Simulation summary

* TiFeIrZn (space group F-43m): MACE-MPA-0 (machine-learned potential) volume 13.7 Å³/atom
* Sn4Si3C (space group P3m1), +1.5% biaxial strain in the (0001) plane: MACE-MPA-0 (machine-learned potential) (remark: without LO-TO splitting) highest zone-center phonon 449 cm-1
* PdGaO2 (space group R-3m): SevenNet-0 (machine-learned potential) shear modulus (Hill average) 61.85 GPa, Young's modulus (Hill average) 165.5 GPa, elastic constant C11 236.1 GPa, elastic constant C12 112.0 GPa, elastic constant C13 106.5 GPa, elastic constant C33 470.2 GPa
* Ti3TaSe6Te2 (space group P2/m): rVV10 density of states within about 0.4 eV of the Fermi level 0.514 states/eV per atom, shear modulus (Hill average) 23.59 GPa, Young's modulus (Hill average) 58.37 GPa, Poisson's ratio (Hill average) 0.237
* MgLa<sub>2</sub>SiO<sub>6</sub> (space group I4/m): DFT (r2SCAN) lattice constant a 5.375 Å, lattice constant c 7.649 Å, density 6.406 g/cm³, mean distance to the nearest neighbour 1.967 Å
* LiLuC<sub>2</sub>O<sub>6</sub> (space group R-3), under uniaxial strain of +2.4% in the [0001] direction, other dimensions fixed: r2SCAN+D4 static dielectric constant 11.0
* NaAgC<sub>2</sub>N<sub>2</sub> (space group R-3m): GAM static dielectric constant 4.5
* K2CdGeSe4 (space group I-42m): hybrid DFT (HSE06) computed band gap 2.73 eV
* Co<sub>3</sub>Al<sub>2</sub>Ga (space group P-3m1): DFT-LDA density of states within about 0.4 eV of the Fermi level 0.555 states/eV per atom
* SrLaAg<sub>2</sub>Ga<sub>2</sub> (space group P-3m1): DFT (r2SCAN) (remark: doubtful: the k-mesh, or the interpolation on it, may be too coarse) lattice constant a 4.643 Å, lattice constant c 8.133 Å, longest distance from Sr to its first shell of neighbours 4.067 Å
* Ni2SnSb (space group P-6m2): PET-OMat-S (machine-learned potential) lowest optical phonon at the zone centre (negative if imaginary) 130.2 cm⁻¹
* AgAu (space group Pmma), lattice fixed to that of PdAu: EAM (force field) lowest optical phonon at the zone centre (negative if imaginary) 64.44 cm⁻¹
* ZnSe (space group R3m), on the lattice of ZnS: DFT (r2SCAN) mean distance to the nearest neighbour 2.332 Å, mean distance from the Se site to its 4 nearest neighbours 2.334 Å
* AlGa<sub>3</sub>C<sub>2</sub>O<sub>2</sub> (space group Fmm2): HISS hole mass (harmonic mean over directions) 0.502 m_e, shear modulus (Hill average) 101.2 GPa, Young's modulus (Hill average) 252.9 GPa, highest zone-centre vibration of the computed cell 823.4 cm⁻¹, energy of mixing from Al2CO and Ga2CO in the P-4m2 structure -10.52 meV/atom, Poisson's ratio (Hill average) 0.249
* CrGaV2O8 (space group C2/m): PBEsol+DMFT largest lasting moment of a d shell in the paramagnet 2.891 μB, largest instantaneous moment of a d shell 3.050 μB
* Hf<sub>2</sub>Se<sub>2</sub>TeS (space group Pm): r2SCAN+D3(BJ)-ATM volume 26.7 Å³/atom
* Pb<sub>3</sub>SeTe<sub>2</sub> (space group Immm): rev-vdW-DF2 computed smallest direct gap 0.485 eV
* Cu<sub>4</sub>Al (space group Cmmm): hybrid DFT (HSE06) computed band gap 0.00 eV
* MgAu<sub>2</sub>F<sub>8</sub> (space group C2/m), -4.5% biaxial (001) strain at constant perpendicular cell length: PBE0 computed band gap 4.54 eV
* CaLa2ZrO6 (space group R3): HISS computed band gap 6.75 eV
* LaCu2Ni3 (space group P6/mmm): DFT-LDA volume 13.8 Å³/atom
* CoB (space group I4<sub>1</sub>/amd): DFT-LDA density of states within about 0.2 eV of the Fermi level 0.678 states/eV per atom, energy relative to the Cmcm structure 25.92 meV/atom
* Cs<sub>2</sub>SeI<sub>4</sub> (space group I4/mmm), (001) biaxial strain, ε = -1.2%: r2SCAN+D3(BJ) energy relative to the unstrained cell 0.710 meV/atom, mean in-plane stress, positive in tension -0.188 GPa
* Co<sub>2</sub>N (space group Pnnm), (001) biaxial strain, ε = +2.4%: rev-vdW-DF2 (remark: without LO-TO splitting) highest zone-center phonon 592 cm-1
* RhSn<sub>2</sub> (space group I4/mcm), (110) biaxial strain, ε = +3%: HSE12s lowest optical phonon at the zone centre (negative if imaginary) 82.63 cm⁻¹
* CaSrGe (space group F-43m): DFT (r2SCAN) lowest optical phonon at the zone centre (negative if imaginary) 138.2 cm⁻¹, mean lattice thermal conductivity at 300 K 3.125 W/(m K), mean lattice thermal conductivity at 300 K with a single isotope of each element 3.159 W/(m K)
* RbMnSe2 (space group I-4m2): AM05 magnetic moment 1.00 μB/atom
* C15 HfNi2 (space group Fd-3m): DFT (PBEsol) volume 13.3 Å³/atom [lab value: volume 13.72 Å³/atom (diffraction)]
* Mg<sub>2</sub>CdTeO<sub>6</sub> (space group R3): r2SCAN-L volume 11.5 Å³/atom
* Hf<sub>2</sub>Co (space group P-3m1): hybrid DFT (HSE06) (remark: doubtful) formation energy 0.26 eV/atom
* Sc<sub>4</sub>N<sub>3</sub> (space group Pm-3m): DFT (PBEsol) bulk modulus 175 GPa
* ZrCuSn (space group P-6m2): DFT (r2SCAN) resistivity times mean free path, ρλ (along c) 34.84 10⁻¹⁶ Ω m², energy relative to the P63mc structure 43.73 meV/atom